LaGaOS2 (Pbcm): theory against experiment

Band gap: calculated: r2SCAN 2.33 eV; HSE12s+SOC 3.10 eV; HSE06 3.04 eV; BEEF-vdW 1.85 eV; r2SCAN+rVV10 2.31 eV; r2SCAN+D3(BJ)-ATM 2.33 eV; DD-r2SCANH with spin-orbit coupling 3.43 eV; LDA 2.04 eV; PBEsol+D3(BJ) 1.89 eV; PBEsol 1.87 eV | lab: 3.0 eV (diffuse reflectance)